First-principles data

In experiments on LaO3Ti (orthorhombic, Pnma), the ordered moment is 0.45 μB (for Ti, 10 K). At the DFT (PBE) level, LaO3Ti in P3m1 shows a density of states within about 0.2 eV of the Fermi level of 0.475 states/eV per atom, a spin polarisation near the Fermi level of 96.90 % and a largest spin moment on one atom of 0.777 μB.
According to revPBE, LiPt6Zn in P4/mmm has a density of states within about 0.2 eV of the Fermi level of 0.689 states/eV per atom.
According to WC, GeSi in P6_3/mmc has a density of states within about 0.2 eV of the Fermi level of 0.364 states/eV per atom and a mean Fermi velocity of 11.20 10⁵ m/s.
At the DFT-LDA level, Pt3Si2Zn3 in Pmmm shows a density of states within about 0.2 eV of the Fermi level of 0.281 states/eV per atom.
At the DFT (r2SCAN) level, Co2Si2Zr in I4/mmm (biaxial ε_∥ = -3%, (110) plane) shows a density of states within about 0.2 eV of the Fermi level of 0.467 states/eV per atom, an energy relative to the unstrained cell of 34.85 meV/atom and a mean in-plane stress, positive in tension of -14.57 GPa.
At the WC level, rutile-type O2Ru (biaxial ε_∥ = +2.4%, (001) plane) shows a density of states within about 0.2 eV of the Fermi level of 0.690 states/eV per atom.
According to DFT (PBE), Au3In2 in P-3m1 (-1% uniaxial strain along [11-20]) has a density of states within about 0.2 eV of the Fermi level of 0.297 states/eV per atom, an energy relative to the unstrained cell of 0.058 meV/atom and a uniaxial stress, positive in tension of 0.055 GPa.
At the DFT (r2SCAN) level, Co2HfSi2 in I4/mmm (P = 16 GPa) shows a density of states within about 0.2 eV of the Fermi level of 0.383 states/eV per atom.
In the lab, Pt (Fm-3m) shows a shear modulus of 64 GPa (fcc), a Young's modulus of 170 GPa (polycrystal, wire), a C44 of 76.5 GPa (fcc) and a transverse speed of sound of 1730 m/s, or 1.73 km/s (293 K). According to DFT (PBEsol), Pt has a density of states within about 0.2 eV of the Fermi level of 1.791 states/eV per atom, a mean Fermi velocity of 4.367 10⁵ m/s, a shear modulus (Hill average) of 66.02 GPa, a Young's modulus (Hill average) of 184.1 GPa, an elastic constant C44 of 78.12 GPa and a transverse speed of sound in a polycrystal of 1.750 km/s.
According to DFT (r2SCAN), Pb2TaSnO6 in P4/mmm (on the lattice of Ca2TaSnO6) has a density of states within about 0.2 eV of the Fermi level of 0.434 states/eV per atom.
According to DFT (PBEsol), CoNbRu in Imma has a density of states within about 0.2 eV of the Fermi level of 1.349 states/eV per atom, a shear modulus (Hill average) of 112.4 GPa and a Young's modulus (Hill average) of 296.1 GPa.
In the lab, unstrained FeNi (alloy, Fm-3m) shows an ordered moment of 2.6 μB (for Fe, neutron diffuse scattering). According to DFT (PBE), FeNi in P-6m2 ([1-100], [0001] shear strain component = +1.5%) has a density of states within about 0.2 eV of the Fermi level of 0.888 states/eV per atom, a mean Fermi velocity of 3.259 10⁵ m/s, a spin polarisation near the Fermi level of -45.47 % and a largest spin moment on one atom of 2.438 μB.
According to DFT (PBE), MoNbSe6V2 in R3 (remark: doubtful) has a density of states within about 0.2 eV of the Fermi level of 0.643 states/eV per atom, a spin polarisation near the Fermi level of 13.74 % and a largest spin moment on one atom of 1.564 μB.
At the PBEsol+D3(BJ) level, GeSn in Pmma (P = 6 GPa) (remark: doubtful) shows a density of states within about 0.2 eV of the Fermi level of 0.057 states/eV per atom.
According to DFT-LDA, CMo2NTi4 in P-3m1 (P = 8 GPa) has a density of states within about 0.2 eV of the Fermi level of 0.876 states/eV per atom.
According to DFT (PBEsol), Cd2GeLi in F-43m has a density of states within about 0.2 eV of the Fermi level of 0.414 states/eV per atom and a mean Fermi velocity of 9.120 10⁵ m/s.
At the DFT (PBE) level, GePt4Si3 in Pm shows a density of states within about 0.2 eV of the Fermi level of 0.246 states/eV per atom.
At the PBE+D3(BJ) level, HfSTe in P-3m1 (with the lattice vectors of MoSTe) shows a density of states within about 0.2 eV of the Fermi level of 0.761 states/eV per atom.
At the DFT-LDA level, Cl2CrP2W in P-6m2 shows a density of states within about 0.2 eV of the Fermi level of 0.829 states/eV per atom.
At the DFT (PBE) level, PdSi2Zr in Pmc2_1 shows a density of states within about 0.2 eV of the Fermi level of 0.372 states/eV per atom.
As measured, FePd (P4/mmm) has an ordered moment of 3.01 μB (for Fe, extrapolated from room temperature to 0 K, by neutron diffraction). At the AM05 level, L10 FePd in P4/mmm shows a density of states within about 0.2 eV of the Fermi level of 0.647 states/eV per atom, a mean Fermi velocity of 4.673 10⁵ m/s, a spin polarisation near the Fermi level of -57.69 % and a largest spin moment on one atom of 2.880 μB.
At the DFT-LDA level, MoSe2Te2V in P3m1 (with the lattice vectors of WMoSe2Te2) shows a density of states within about 0.2 eV of the Fermi level of 0.424 states/eV per atom, a spin polarisation near the Fermi level of -14.64 % and a largest spin moment on one atom of 0.567 μB.
According to DFT (PBE), In2Se in I4/mmm has a density of states within about 0.2 eV of the Fermi level of 0.201 states/eV per atom and a mean Fermi velocity of 5.676 10⁵ m/s.
At the DFT (PBEsol) level, PbSn in Fm-3m shows a density of states within about 0.2 eV of the Fermi level of 0.584 states/eV per atom.
According to LAK, GaAlNSb in P3m1 has a density of states within about 0.2 eV of the Fermi level of 0.229 states/eV per atom.
According to DFT-LDA, Be2Ge2Pb in P4/nmm (remark: doubtful) has a density of states within about 0.2 eV of the Fermi level of 0.219 states/eV per atom.
At the DFT (PBEsol) level, CNRuTi in P6_3mc (with the lattice vectors of RuCrCN) shows a density of states within about 0.2 eV of the Fermi level of 0.434 states/eV per atom.
According to BLYP, MgAl2CGe in P3m1 has a density of states within about 0.2 eV of the Fermi level of 0.162 states/eV per atom.
At the DFT (PBEsol) level, Co2Pt3PdSi3 in Amm2 (+2.25% uniaxial strain along [100], other dimensions held) shows a density of states within about 0.2 eV of the Fermi level of 0.709 states/eV per atom, a spin polarisation near the Fermi level of -70.37 %, a largest spin moment on one atom of 1.070 μB, an energy relative to the unstrained cell of 4.621 meV/atom and a uniaxial stress, positive in tension of 4.851 GPa.
At the SCAN level, CaCo2Ge2 in I4/mmm shows a density of states within about 0.2 eV of the Fermi level of 0.355 states/eV per atom.
At the AM05 level, GaMn2Si in Pmn2_1 (ISPIN = 1) shows a density of states within about 0.2 eV of the Fermi level of 1.472 states/eV per atom.
According to DFT (PBEsol), HfN2W in P-3m1 ((10-10) in-plane biaxial strain of +1%, no out-of-plane cell relaxation) has a density of states within about 0.2 eV of the Fermi level of 0.215 states/eV per atom, a mean Fermi velocity of 4.229 10⁵ m/s, an energy relative to the unstrained cell of 5.221 meV/atom and a mean in-plane stress, positive in tension of 7.921 GPa.